Ni$_5$U [F-43m], +3% isotropic strain within the (001) plane; GAM; atomic volume 13.6 Å^3/atom
gamma AlTi, uniaxial strain ε = +1.5% along [110]; r²SCAN; atomic volume 16.2 Å^3/atom
Mo$_2$N [I4$_1$/amd], uniaxial strain ε = +2.4% along [110]; SCAN; atomic volume 12.0 Å^3/atom; vs lab value: unstrained Mo2N (I41/amd): volume 11.76 Å³/atom (diffraction)
Li7NbO6 [R3], +2% biaxial strain in the (11-20) plane; MACE-MPA-0 (machine-learned potential); atomic volume 9.8 Å^3/atom